First-principles data

RuAl2 in Fddd, -1% biaxial strain in the (001) plane | HSE06 | calculated energy band gap 0.53 eV; vs experimental value: unstrained RuAl2 (Fddd): band gap 0.3 eV (polycrystal, 95% dense, Arrhenius fit of resistivity above 500 K)
pyrite-type MgO2 | SCAN | calculated energy band gap 4.58 eV; vs experimental value: MgO2 (Pa-3): optical gap 4.41 eV (nanostructure, UV-Vis absorption)
ordered In0.8Al0.2As0.8Sb0.2 in No. 160 | optB88-vdW | calculated energy band gap 0.00 eV
LiZrIrSi in No. 216 | PBEsol | calculated energy band gap 1.38 eV
Ga3NPSb in P3m1, at 4 GPa | HSEsol | calculated energy band gap 0.00 eV
ordered Mg0.6Zn0.4S0.2Te0.8 in No. 8, lattice fixed to that of Cd3Zn2STe4 | B1WC | calculated energy band gap 2.43 eV
Ba2TaSnO6 in No. 123, at 4 gigapascals | HSE06 | calculated energy band gap 0.00 eV
VGeS4 in No. 109 | HSE06 | calculated energy band gap 0.00 eV
CaTe3 in No. 41 | ωB97X (remark: doubtful) | calculated energy band gap 4.62 eV
RbK2LaBr6 in No. 146, (0001) biaxial strain, ε = +1% | HSE06 | calculated energy band gap 5.71 eV
SbBPAs in Pmm2 | PBEsol | calculated energy band gap 0.00 eV
SrPdF6 in Fm-3m, +3% biaxial strain in the (001) plane | HSE06 | calculated energy band gap 4.42 eV
ordered Sr0.5Ca0.5HfN2 in No. 99, (001) biaxial strain, ε = +0.8% | r2SCAN | calculated energy band gap 2.01 eV
CaMg2H6 in No. 123 | LAK | calculated energy band gap 3.03 eV
ordered Cd0.5Hg0.5Se in No. 8, (001) in-plane biaxial strain of +1.5%, no out-of-plane cell relaxation | HSE06 | calculated energy band gap 0.59 eV
ordered Ge0.5Si2Sn0.5C2 in No. 82, +1.5% axial strain in the [001] direction | HSE06 | calculated energy band gap 1.71 eV
Na4SiCN4 in No. 12 | DD-r²SCANH | calculated energy band gap 3.61 eV
TlAgSe in No. 129 | r²SCANh | calculated energy band gap 1.06 eV
Hg5MgS4Te2 in P3m1 | LDA | calculated energy band gap 0.00 eV
marcasite FeS2 in No. 58 | r2SCAN | calculated energy band gap 1.30 eV
ordered Rb0.5Cs0.25K0.25AgS in No. 12, (100) biaxial strain, ε = -1% | HSE06 | calculated energy band gap 1.32 eV
LiAcPH in No. 129 | DD-r²SCANH | calculated energy band gap 1.46 eV
B19 WIr in Pmma, +1.5% biaxial strain in the (100) plane | MS1 | calculated energy band gap 0.00 eV
NaSe in No. 2 | LDA | calculated energy band gap 0.93 eV